orthorhombic germanium monosulfide in Pnma by PET-OMATPES (a learned potential that was trained on r2SCAN), at its own relaxed structure and not DFT's => formation energy from the elements -0.24 eV/atom; vs measured: formation enthalpy = -69 kJ/mol (298 K)
sylvanite (AgAuTe4) by LAK (remark: without LO-TO splitting) => top zone-centre optical mode 168 cm-1; vs measured: highest zone-centre phonon = 158 cm⁻¹ (300 K, polarized Raman)
B2 cobalt aluminide in Pm-3m by DFT-PBE => isotropic shear modulus 119 GPa, tensile modulus (isotropic) 292 GPa, isotropic transverse contraction ratio 0.230, elastic stiffness coefficient c11 302 GPa, elastic stiffness coefficient c12 120 GPa, elastic stiffness coefficient c13 120 GPa; vs measured: Young's modulus = 300 GPa
BaMn2As2 (barium manganese arsenide) in I4/mmm, geometry: r2SCAN by G₀W₀@r2SCAN with spin-orbit coupling => calculated energy band gap 0.64 eV; vs measured: band gap = 0.86 eV (single crystal, infrared transmission)
Pb2NbO2(SeO3)2Cl in P21, on the r2SCAN structure by HLE17 => calculated E_g (direct) 2.61 eV
NbF5 (niobium pentafluoride) in C2/m by DFT-PBE (remark: it relaxed far from the starting structure) => formation energy from the elements -3.12 eV/atom; vs measured: formation enthalpy = -1814 kJ/mol (MoF5 type)
Ba3Bi2TeO9 in P-3c1 by DFT-PBEsol => calculated energy band gap 2.15 eV
AlB2-type YB2 in P6/mmm by PBE+D3 => unit cell dimension a 3.265 Å, c 3.832 Å; vs measured: a = 3.29, c = 3.835 Å (AlB2 type)
zinc aluminate spinel by DFT-PBE => elastic stiffness coefficient c33 273 GPa, elastic stiffness coefficient c44 136 GPa, elastic stiffness coefficient c66 136 GPa; vs measured: C44 = 139 GPa (spinel, single crystal, 298 K, Brillouin scattering)
hcp scandium by DFT (LDA) => elastic stiffness coefficient c33 113 GPa, elastic stiffness coefficient c44 34.7 GPa, elastic stiffness coefficient c66 37.0 GPa; vs measured: C33 = 107 GPa (hcp, 300 K), C44 = 27.2 GPa (α, close-packed hexagonal, single crystal, 300 K), C66 = 29.8 GPa (hcp, 300 K)
CsNO3 in P31 by r2SCAN0 => unit cell dimension a 10.848 Å, c 7.682 Å; vs measured: a = 10.902, c = 7.74 Å (diffraction)
delafossite copper gallium oxide in R-3m by r2SCAN, harmonic (remark: without LO-TO splitting) => top zone-centre optical mode 726 cm-1; vs measured: highest zone-centre phonon = 729 cm⁻¹ (rhombohedral delafossite, Raman spectroscopy)